First-principles data

Q: What does PBEsol give for Na2BrCl [P4/mmm]?
A: The calculated band gap is 4.45 eV.

Q: What does SCAN give for a (0001)-oriented surface of hexagonal MoSn2 [P6222, #180] (d_slab = 12.3 Å)?
A: The calculated band gap is 0.00 eV.

Q: What does PBEsol give for a (10-10)-oriented surface of wurtzite AlN [P63mc, #186] (d_slab = 13.5 Å)?
A: The calculated band gap is 2.72 eV.
In the lab, bulk AlN (wurtzite, P63mc) shows a band gap of 6.2 eV (300 K, direct).

Q: What does r2SCAN+rVV10 give for monoclinic Al2B4P3N3 [C2, #5]?
A: The calculated band gap is 0.00 eV.

Task: estimate the r²SCAN result for a (0001)-oriented surface of alpha-quartz SiO2 (d_slab = 9.1 Å).
Answer: calculated band gap 4.41 eV
In the lab, bulk SiO2 (quartz, P3121) shows a band gap of 9.0 eV (approximate).

Task: estimate the revPBE result for the (100) surface of WMo [Cmmm] (9.4 Å film).
Answer: calculated band gap 0.00 eV

Q: What does PBEsol+D3 give for monoclinic Al2In3GaN6 [Cm, #8]?
A: The calculated band gap is 1.14 eV.

Q: What does PBE give for a (1 1 0)-oriented surface of cubic Ru [Fm-3m, #225] (d_slab = 5.4 Å)?
A: The calculated band gap is 0.00 eV.
In the lab, bulk Ru (hexagonal, P63/mmc) shows a band gap of 0 eV (a metal, no gap).

Q: What does LDA give for a freestanding sheet of Sb4Te3S3?
A: The calculated band gap is 0.58 eV.

Task: estimate the B3LYP result for rhombohedral LaScBiAlO6 [R3, #146].
Answer: calculated band gap 3.97 eV

Q: What does PBE give for a freestanding sheet of trigonal Sc2Ge2S5 [P-3m1, #164] (layer count 2)?
A: The calculated band gap is 1.00 eV.

Task: estimate the LDA (VWN) result for a freestanding sheet of 2H-WS2 (layer count 4).
Answer: calculated band gap 1.08 eV
In the lab, WS2 (P63/mmc) shows an optical gap of 2.1 eV (monolayer).

Q: What does HSE06@PBE give for hexagonal YH3O3?
A: The calculated band gap is 5.73 eV.

Task: estimate the LDA result for HfZrS4 [P2/m].
Answer: calculated band gap 0.56 eV

Task: estimate the PBE result for a (1 0 1)-oriented surface of tetragonal Cu2GeSe4 [I-42m, #121] (d_slab = 9.5 Å).
Answer: calculated band gap 0.00 eV

Task: estimate the r²SCAN result for a (11-20)-oriented surface of wurtzite SiGe [P63mc, #186] (H-passivated thin film, t = 7.8 Å).
Answer: calculated band gap 1.96 eV
Experimentally, Si0.5Ge0.5 (alloy, amorphous) has an optical gap of 1.45 eV (film, hydrogenated a-Si,Ge:H, about 50 at.% Ge, glow discharge, Tauc plot).

Q: What does RPBE give for zinc-blende CdTe [F-43m, #216]?
A: The calculated band gap is 0.61 eV.
In the lab, CdTe (F-43m) shows a band gap of 1.5 eV (sphalerite, at Γ).

Task: estimate the revPBE result for a (1 1 0)-oriented surface of 3C-Ag (d_slab = 8.5 Å).
Answer: calculated band gap 0.00 eV
Experiment gives bulk Ag (Fm-3m) a band gap of 0 eV (a metal, no gap).

Task: estimate the PBEsol+D3(BJ) result for rhombohedral Sb2S3 [R-3m, #166] (remark: doubtful: the gap is so narrow that the bands may be crossed or inverted).
Answer: calculated band gap 0.13 eV
In the lab, Sb2S3 (Pnma) shows a band gap of 1.78 eV (direct).

Task: estimate the PBEsol result for orthorhombic Ta2O5 [Cmmm, #65].
Answer: calculated band gap 2.13 eV
Experiment gives Ta2O5 (Amm2) a band gap of 4.0 eV (powder, diffuse reflectance).

Q: What does HSE06 give for trigonal ZrSn3Se8 [P-3m1, #164]?
A: The calculated band gap is 0.79 eV.

Task: estimate the PBE result for the (010) surface of Ti2Al2CN [Imm2] (6.2 Å film).
Answer: calculated band gap 0.00 eV

Q: What does revTPSS give for orthorhombic Hf2Ti4SiGeO16 [I222, #23]?
A: The calculated band gap is 2.45 eV.

Task: estimate the HSE06 result for monoclinic HfVSe4 [C2/m, #12].
Answer: calculated band gap 0.00 eV

Task: estimate the r2SCAN+D4 result for the (100) surface of SrAl4 [I4/mmm] (13.2 Å film).
Answer: calculated band gap 0.00 eV

Task: estimate the PBE result for MgZrRuIn [P4mm].
Answer: calculated band gap 0.00 eV

Task: estimate the r²SCAN result for a (10-10)-oriented surface of wurtzite BP [P63mc, #186] (d_slab = 11.0 Å).
Answer: calculated band gap 0.70 eV
In the lab, bulk BP (F-43m) shows a band gap of 2.0 eV (298 K).

Q: What does PBE give for Ga2AlAs2Sb [Cm]?
A: The calculated band gap is 0.35 eV.

Task: estimate the PBE result for a (0001)-oriented surface of hexagonal K3Sb (d_slab = 21.4 Å).
Answer: calculated band gap 0.49 eV
When bulk K3Sb (α, P63/mmc) is measured, the band gap is 1.1 eV.

Q: What does PBE0@PBE give for a freestanding sheet of monoclinic AlGaCl6 [C2, #5] (layer count 2)?
A: The calculated band gap is 6.03 eV.

Task: estimate the LDA result for triclinic In2GaP3 [P1, #1].
Answer: calculated band gap 0.61 eV

Task: estimate the HSE06@PBE result for a (0 0 1)-oriented surface of scheelite-type CaZnF4 (d_slab = 5.5 Å).
Answer: calculated band gap 7.53 eV